Simulation summary

At the r2SCAN level, potassium hexafluorophosphate (space group #148) shows a calculated electronic band gap of 8.61 eV.

According to r2SCAN, Bi4O9Sm2 (space group #3) (remark: 4f levels left out) has a calculated electronic band gap of 1.19 eV.

According to r2SCAN, K4NaAlO4 (space group Pban) has a calculated electronic band gap of 3.03 eV.

At the HSE06 level, CuHgSBr (space group Pbam) shows a calculated electronic band gap of 1.60 eV.

At the r2SCAN level, Be15MgS16 (space group #217) shows a calculated electronic band gap of 3.62 eV.

At the HSE06 level, Ag5CuPd2 (space group #123) shows a calculated electronic band gap of 0.00 eV.

At the HSE06 level, ordered WSe1.5S0.5 (space group #11) shows a calculated electronic band gap of 1.47 eV.

Experimentally, ZnMoO4 (P2/c) has an optical gap of 3.17 eV (at an unstated temperature, by optical absorption, on a powder of microcrystals). According to DD-r²SCANH with spin-orbit coupling, beta-zinc molybdate has a calculated electronic band gap of 4.01 eV.

According to GW (G0W0 from r²SCAN), Se4SnSr3 (space group #166) (start: r²SCAN) has a calculated electronic band gap of 2.52 eV.

In experiments on Li2BaGeSe4 (I-42m), the band gap is 2.4 eV (tetragonal). At the GW (G0W0 from r²SCAN) level, Li2BaGeSe4 (space group I-42m) (start: r²SCAN) shows a calculated electronic band gap of 2.99 eV.

According to DD-r²SCANH with spin-orbit coupling, As2PtRb2 (space group #63) has a calculated electronic band gap of 1.34 eV.

At the r²SCAN+rVV10 level, K2TiS3 (space group C2/c) shows a calculated electronic band gap of 1.43 eV.